Crystal & Symmetry & Case & experiment & Theory & Remark & Result \\
\hline
YSb & Immm, no. 71 & - & - & PBE & - & density of states within about 0.4 eV of the Fermi energy 0.166 states/eV per atom; ħω_p (directional average) 2.520 eV; directionally averaged resistivity–mean free path product 56.04 10⁻¹⁶ Ω m² \\
ordered WGe0.25Si1.75 & Amm2, no. 38 & - & - & LDA & - & density of states within about 0.4 eV of the Fermi energy 0.143 states/eV per atom \\
ordered Hf0.4Ti0.6N & C2/m, no. 12 & O substitutional on N (site 1 of 3), sublattice concentration 1/15 & - & PBEsol & - & density of states within about 0.4 eV of the Fermi energy 0.389 states/eV per atom \\
TiHfCN & P4/mmm, no. 123 & neutral vacancy on the Ti sublattice, cell size N_atoms = 32 & - & PBEsol & - & density of states within about 0.4 eV of the Fermi energy 0.231 states/eV per atom \\
AlB2-type YB2 & P6/mmm & Hf substituting for Y, 1 in 8 & - & PBE & - & density of states within about 0.4 eV of the Fermi energy 0.305 states/eV per atom \\
Hf3InN4 & Pm-3m & neutral In-on-Hf antisite, 64-atom cell & - & r²SCAN & doubtful & density of states within about 0.4 eV of the Fermi energy 0.290 states/eV per atom \\
ZrMoN2 & P-6m2, no. 187 & neutral vacancy on the Zr sublattice, cell size N_atoms = 36 & - & PBEsol & - & density of states within about 0.4 eV of the Fermi energy 0.292 states/eV per atom \\
RhCoAl2 & P4/mmm & neutral Al-on-Rh antisite, 32-atom cell & - & r²SCAN & - & density of states within about 0.4 eV of the Fermi energy 0.285 states/eV per atom; spin polarization near EF 32.06 %; total spin moment per cell 4.569 μB; max. atomic spin moment ms 0.795 μB \\
Ta3NbN4 & Pmm2 & Zr substituting for Ta (site 2 of 3), 1 in 12 & - & PBE & doubtful & density of states within about 0.4 eV of the Fermi energy 0.163 states/eV per atom \\
InH2F & P4/mmm, no. 123 & S substitutional on F, sublattice concentration 1/8 & - & PBEsol & - & density of states within about 0.4 eV of the Fermi energy 0.108 states/eV per atom \\
ordered PtIn1.5Ga0.5 & P-4m2, no. 115 & neutral vacancy on the In sublattice (site 2 of 3), cell size N_atoms = 24 & - & AM05 & - & density of states within about 0.4 eV of the Fermi energy 0.413 states/eV per atom \\
Pd5InP & P4/mmm & As substituting for P, 25% As & - & r²SCAN & - & density of states within about 0.4 eV of the Fermi energy 0.207 states/eV per atom \\
NbRu2Al & P4/mmm, no. 123 & - & - & r²SCAN & - & density of states within about 0.4 eV of the Fermi energy 0.279 states/eV per atom \\
half-Heusler MnPtSn & F-43m, no. 216 & - & ordered moment = 3.52 μB (cubic half-Heusler, for Mn, 2 K, powder neutron diffraction) & LDA & - & density of states within about 0.4 eV of the Fermi energy 0.570 states/eV per atom; spin polarization near EF -9.15 %; max. atomic spin moment ms 3.517 μB \\
ε-Ag3Sn & - & Pd substitutional on Ag (site 1 of 2), sublattice concentration 1/24 & - & PBE & - & density of states within about 0.4 eV of the Fermi energy 0.268 states/eV per atom \\
Rh2Co7Ag3 & P3m1, no. 156 & - & - & BLYP & - & density of states within about 0.4 eV of the Fermi energy 0.997 states/eV per atom; spin polarization near EF -44.92 %; max. atomic spin moment ms 1.745 μB \\
SnGe & C2/m & under +4.5% of biaxial strain in the (010) plane & - & PBEsol & - & density of states within about 0.4 eV of the Fermi energy 0.463 states/eV per atom \\
TiNbAl6 & C2/m, no. 12 & neutral H at an interstitial site, cell size N_atoms = 24 & - & PBE & - & density of states within about 0.4 eV of the Fermi energy 0.260 states/eV per atom \\
Hf4N3 & R3m & B substituting for N (site 1 of 3), 16.7% B & - & PBEsol & doubtful: the average over energy may be far from the value at the Fermi level itself, and can even change the other way & density of states within about 0.4 eV of the Fermi energy 0.517 states/eV per atom \\
AlB2-type NbB2 & P6/mmm, no. 191 & Zr substitutional on Nb, sublattice concentration 1/8 & - & LDA & - & density of states within about 0.4 eV of the Fermi energy 0.326 states/eV per atom \\
ordered Hf0.5Ti0.5N & P2/m, no. 10 & Pb substitutional on Ti (site 2 of 2), sublattice concentration 1/6 & - & r²SCAN & - & density of states within about 0.4 eV of the Fermi energy 0.362 states/eV per atom \\
ordered W0.75Mo0.25N & P3m1, no. 156 & - & - & PBE & - & density of states within about 0.4 eV of the Fermi energy 0.689 states/eV per atom \\
MnWCoNi & Fmmm, no. 69 & - & - & LDA & - & density of states within about 0.4 eV of the Fermi energy 1.128 states/eV per atom; ΔH_mix relative to Mn2CoNi (Pmmm) and W2CoNi (Pmmm) -36.15 meV/atom \\
Co3NiSi8 & Pm-3m, no. 221 & - & - & PBEsol & - & density of states within about 0.4 eV of the Fermi energy 0.253 states/eV per atom \\